Simulation summary

rhombohedral zirconium nitride Zr₃N₂ (R3̄m, No. 166) (+2.4% uniaxial strain parallel to [11̄00]) was studied in HSE, where its calculated band gap equals 0.00 eV.
Within HSE, rhombohedral zinc titanium tin oxide Zn₂TiSnO₆ (R3, No. 146) is found to have a volume of 10.9 Å³/atom.
orthorhombic GaAl₂BP₄ (Pmm2, No. 25) was studied in r²SCAN, where its volume equals 18.1 Å³/atom.
lime (calcium oxide) (+1.5% uniaxial strain parallel to [110]) was studied in LDA, where its volume equals 13.2 Å³/atom. In experiments on unstrained CaO (Fm-3m), the volume is 13.97 Å³/atom (293 K, diffraction).
Within HSE, zinc-blende GaN (F-43m) (-2% biaxial strain in the (110) plane) is found to have a calculated band gap of 3.11 eV. Experiment gives unstrained GaN (cubic, F-43m) a band gap of 3.3 eV.
monoclinic cesium telluride Cs₂Te₅ (C2/m, No. 12) was studied in r²SCAN, where its lowest optical phonon at the zone centre (negative if imaginary) equals 32.63 cm⁻¹, its mean lattice thermal conductivity at 300 K equals 0.519 W/(m K) and its mean lattice thermal conductivity at 300 K with a single isotope of each element equals 0.521 W/(m K).
Within r²SCAN, tetragonal Ru-Ag-Zn compound RuAgZn₂ (P4/mmm, No. 123) is found to have a density of states within about 0.2 eV of the Fermi level of 0.367 states/eV per atom, a mean Fermi velocity of 4.852 10⁵ m/s, a Drude plasma energy (mean over directions) of 4.638 eV, a Drude plasma energy (in the basal plane) of 4.966 eV, a Drude plasma energy (along c) of 3.903 eV and a resistivity times mean free path, ρλ (mean over directions) of 13.79 10⁻¹⁶ Ω m².
orthorhombic Mg₂Zn₂STeSe₂ (Pmm2, No. 25) was studied in r²SCAN, where its mean distance from Se to its 4 nearest neighbours equals 2.527 Å.
Within GGA-PBEsol, monoclinic Cu-In-Sn compound CuInSn (P2/m, No. 10) is found to have an energy of formation of 0.04 eV/atom.
Within HSEsol, cubic Ca-Y-Cu-Al compound CaYCuAl (F4̄3m, No. 216) (using the CaYCuGa cell parameters) is found to have a lowest optical phonon at the zone centre (negative if imaginary) of 78.20 cm⁻¹.
tetragonal cesium rubidium palladium hydride CsRbPdH₄ (P4̄n2, No. 118) was studied in GGA-PBEsol, where its mean electron mass equals 1.11 m_e.
Within r2SCANh, trigonal ZnSe (zinc selenide) (P3m1, No. 156) is found to have a calculated smallest direct gap of 2.519 eV. As measured, ZnSe (F-43m) has a band gap of 2.6 eV (300 K).
Within vdW-DF3-opt1, tetragonal Pt-Co-Al compound Pt₂CoAl₃ (P4/mmm, No. 123) (+1.5% uniaxial strain parallel to [110]) is found to have a density of states within about 0.2 eV of the Fermi level of 0.602 states/eV per atom.
Within GFN1-xTB (tight binding), monoclinic ordered PbS₀.₂₅Te₀.₇₅ (C2/m, No. 12) (+0.75% uniaxial strain parallel to [010]) is found to have a volume of 28.0 Å³/atom.
Within GGA-PBEsol, cubic Hf-Ti-Mo-Ni compound HfTiMoNi (F4̄3m, No. 216) is found to have a lowest optical phonon at the zone centre (negative if imaginary) of 173.5 cm⁻¹, an electron-phonon coupling constant λ of 0.110 and an electrons' mean free path at 300 K of 14.19 nm.
Within r²SCAN, monoclinic zirconium molybdenum silicide ZrMoSi₂ (P2₁/m, No. 11) (using the ZrTiSi₂ cell parameters) is found to have a density of states within about 0.2 eV of the Fermi level of 0.640 states/eV per atom.
Within PET-OMat-S (machine-learned potential), rhombohedral Ba-Zn-Ni compound BaZn₂Ni (R3m, No. 160) is found to have an elastic constant C44 of 7.69 GPa and a Poisson's ratio (Hill average) of 0.333.
orthorhombic In₃GaPSb₃ (Amm2, No. 38) was studied in GGA-PBEsol, where its transverse speed of sound in a polycrystal equals 1.987 km/s and its elastic Debye temperature equals 211.0 K.
Within PET-OMAD-S (machine-learned potential), tetragonal ordered Mg₀.₅Hg₀.₅Se (P4̄m2, No. 115) is found to have an energy of mixing from MgSe and HgSe in the F-43m structure of 10.50 meV/atom.
Within LDA, rhombohedral Hf₃BN (R3m, No. 160) is found to have an energy of formation of -1.06 eV/atom.
Within AM05, orthorhombic Y-Rh-Ag-Al compound Y₂RhAgAl₄ (Amm2, No. 38) is found to have a density of states within about 0.2 eV of the Fermi level of 0.537 states/eV per atom.
monoclinic Y₄Ge₂BrCl₃ (Cm, No. 8) was studied in rVV10 (remark: doubtful: the gap is so narrow that the bands may be crossed or inverted), where its calculated band gap equals 0.04 eV.
Within HSE, cubic CoPS (cobalt phosphosulfide) (P2₁3, No. 198) is found to have a calculated band gap of 2.08 eV. When CoPS (pyrite-type derivative, tetragonal) is measured, the band gap is 0.4 eV (298 K).
Within AM05, rhombohedral cobalt nickel germanide CoNiGe₄ (R3̄m, No. 166) (remark: doubtful: it includes the strain energy of another functional's geometry) is found to have an energy of formation of -0.24 eV/atom.
tetragonal Ta-Cu-Ga compound Ta₄CuGa (I422, No. 97) was studied in HSE, where its elastic constant C33 equals 390.6 GPa, its elastic constant C44 equals 114.8 GPa, its Poisson's ratio (Hill average) equals 0.277, its longitudinal speed of sound in a polycrystal equals 4.954 km/s, its transverse speed of sound in a polycrystal equals 2.750 km/s and its elastic Debye temperature equals 359.0 K.
monoclinic barium lead sulfide BaPbS₂ (Pm, No. 6) (using the BaSnS₂ cell parameters) was studied in r²SCAN, where its mean distance to the nearest neighbour equals 2.773 Å and its mean distance from the Pb site to its 3 nearest neighbours equals 2.728 Å.
Within G0W0+BSE, wolframite-type GaTaO4 (P2/c) (-1.2% biaxial strain in the (001) plane) is found to have a binding energy of the lowest direct exciton of 0.511 eV and a refractive index at 589 nm with excitons of 2.193.
La2Si2O7 (C2/m) was studied in r²SCAN, where its energy of formation equals -3.43 eV/atom.
Within PET-OMAD-S+D3(BJ) (machine-learned potential), delafossite YCuO2 (R-3m) (+1.6% biaxial strain in the (0001) plane) is found to have a volume of 15.1 Å³/atom.
trigonal Ga₂AlPSb₂ (P3m1, No. 156) ((101̄0) plane strained biaxially by +2%, remaining dimensions unchanged) was studied in PET-OMat-S (machine-learned potential) (remark: without LO-TO splitting), where its top optical phonon equals 316 cm-1.
B2PSb (R3m) (+2% uniaxial strain along [11-20], other dimensions held) was studied in r²SCAN, where its energy relative to the unstrained cell equals 5.056 meV/atom and its uniaxial stress, positive in tension equals 5.333 GPa.
tetragonal Ca-Sn compound CaSn₄ (I4/mmm, No. 139) was studied in r²SCAN, where its density equals 5.612 g/cm³, its mean distance to the nearest neighbour equals 3.139 Å, its lattice constant a equals 4.545 Å, its lattice constant c equals 14.75 Å and its mean distance from the Sn site to its first shell of neighbours equals 3.159 Å.